DFT results

Formula  Symmetry  Case  Method  Remark  Result  measured
CuZnTe2  Pmc21  -  PBE  -  D$_{calc}$ 5.836 g/cm^3; avg. NN distance r$_{NN}$ 2.584 angstrom; a 4.196 angstrom; lattice constant b 7.321 angstrom; cell length c 7.116 angstrom; mean distance between the tellurium site and the 4 closest atoms 2.611 angstrom  -
CaF2-type nickel disilicide  -  -  TPSS  -  atomic volume 13.1 Å^3/atom  volume = 13.17 Å³/atom (diffraction)
rhombohedral Sb2Se3  R-3m  -  PBE+D3(BJ)  -  Voigt–Reuss–Hill shear modulus 26.69 GPa; isotropic Young's modulus in the Voigt–Reuss–Hill (VRH) scheme 65.94 GPa; c$_{11}$ 94.21 GPa; c$_{12}$ 25.16 GPa; c$_{13}$ 25.74 GPa; c$_{33}$ 49.06 GPa  -
ordered Ge$_{0.2}$Si$_{0.8}$  R3m, no. 160  uniaxial strain ε = +1% along [0001]  Tersoff (force field)  -  strain energy 1.056 meV/atom; σ$_{uniaxial}$ (tensile > 0) 1.646 GPa  -
BaMnSO$_2$  P4/mmm, no. 123  -  r2SCAN  doubtful: it includes the strain energy of another functional's geometry  formation enthalpy -1.74 eV atom⁻¹  -
Ti$_2$Mo$_2$CN$_3$  P3m1, no. 156  uniaxial strain ε = -0.5% along [0001]  PBE  -  atomic volume 10.1 Å^3/atom  -
MoReS3Te  P3m1  -  LDA  -  magnetic moment 0.00 Bohr magnetons per atom  -
Li$_6$SbBi  R$\bar{3}$m, no. 166  +0.5% isotropic strain within the (0001) plane  PBEsol  -  lowest zone-center optical phonon frequency (negative if imaginary) 56.51 cm⁻¹  -